Calculated properties

ordered Hf0.25Zr0.75O2 (space group C222) | HSE03 | calculated widest DOS gap near the Fermi level EF 5.415 eV | calculated ε(lowest unoccupied) − ε(highest occupied) 5.415 eV
B2Rh2Sr (010) surface (space group Fddd), 9.3 Å film | DFT-HSE06 | calculated VBM–CBM gap 0.00 eV
GeIrLa (001) surface (space group P2_13), 9.7 Å film | MS-PBEl | workfunction 3.32 eV
MnSn4Te5 (110) surface (space group I4), 6.9 Å film | HSE12s (remark: not the ground state) | magnetic moment 0.50 μ_B/atom
Co5NbSc4 (101) surface (space group P4/mmm), 12.1 Å film | r²SCAN+rVV10 (remark: doubtful: it includes the strain energy of another functional's geometry) | surface energy 2.49 J/m²
Al5As8GaIn2 (space group Pm), Ge-on-Al substitution (Ge_Al) (site 5 of 5), 1 in 10 | DFT-PBEsol | energy of substitution 1.45 eV
potassium hexafluoroarsenate (KAsF6) (space group R-3m) | DFT-HSE06 | lattice constant a 7.529 Å | lattice constant c 7.356 Å | mass per unit volume 3.146 g/cm³ | average distance from each atom to its closest neighbor 1.886 Å | min. internuclear distance 1.734 Å [experimental value: a = 7.352, c = 7.235 Å (diffraction)]
CeCuOS (space group P4/nmm) | DFT-HSE06 | N(E) within ~0.4 eV of EF 0.001 states/eV per atom | maximum atom-resolved spin moment 0.906 Bohr magnetons
Bi2Br2Ca2Se3Te (space group Cm) | DFT-PBEsol | formation energy from the elements -1.16 eV per atom
Cu2Sb3 (space group R-3c), (11-20) surface, 14.0 Å film | DFT-r2SCAN (remark: doubtful: this method may have relaxed the cell to another structure than the given one) | workfunction 4.82 eV
Pb4SnSe2Te3 (space group Fmm2), Sb substituting for Pb (site 3 of 4), 1 in 12 | DFT-PBEsol (remark: doubtful) | energy of substitution 1.28 eV
AsGa6P4Sb (space group P3m1), neutral P vacancy defect (Vac_P) (site 4 of 4), 36-atom cell, from the pure elements | DFT-r2SCAN | defect formation energy 3.82 eV
AsNdOZn (100) surface (space group P4/nmm), 4.0 Å film | PBEsol+SOC | N(E) within ~0.2 eV of EF 0.972 states/eV per atom | maximum atom-resolved spin moment 2.868 Bohr magnetons | magnitude of the largest atomic orbital magnetic moment 2.027 Bohr magnetons
C3N (space group Cmmm), S-on-N substitution (S_N), 12.5% S | HSE06+D3(BJ) (remark: doubtful: the moment doesn't fit the electron count, so bands are partly filled on this k-mesh) | calculated ε(lowest unoccupied) − ε(highest occupied) 0.000 eV | total spin magnetic moment of the cell 0.500 Bohr magnetons | maximum atom-resolved spin moment 0.441 Bohr magnetons
AsHg7Te7Zn (space group Cm), far pair | DFT-r2SCAN | lattice constant a 15.81 Å | unit cell dimension b 9.057 Å | lattice constant c 15.82 Å | minimum distance between the two arsenic atoms 7.604 Å
NOTa (space group C2/m) | mBJ | conduction-band effective mass 1.36 m_0
Fe3Pt2 (101) surface (space group I4/mmm), 7.9 Å film | DFT-PBEsol | magnetic moment 1.87 μ_B/atom
Ag2AlY (110) surface (space group Fm-3m), 7.1 Å film | DFT-HSE06 (remark: doubtful: it includes the strain energy of another functional's geometry) | surface energy 1.11 J/m²
Rh7Ni (space group Immm) | PBEsol+DMFT | largest long-lived d-shell local moment in the paramagnetic state 0.352 Bohr magnetons | largest unscreened (instantaneous) d-shell local moment 1.338 Bohr magnetons | quasiparticle mass enhancement factor m*/mb 1.410
Pd5Au (space group C2/m), (100) surface, 6.8 Å film | AM05 (remark: doubtful: it includes the strain energy of another functional's geometry) | surface energy 1.68 J/m²
FePt2 (space group I4/mmm) | DFT-PBEsol | calculated VBM–CBM gap 0.00 eV
parkerite-type Bi2Ni3Se2, Pd-on-Ni substitution (Pd_Ni) (site 1 of 3), 1 in 12 | AM05 | N(E) within ~0.4 eV of EF 0.383 states/eV per atom
MnSbTi (010) surface (space group Pnma), 7.6 Å film | BLYP (remark: doubtful) | workfunction 3.44 eV
BaSe2Zn (101) surface (space group P4_2/m), 4.3 Å film | HSE03+SOC | electron affinity χ 2.72 eV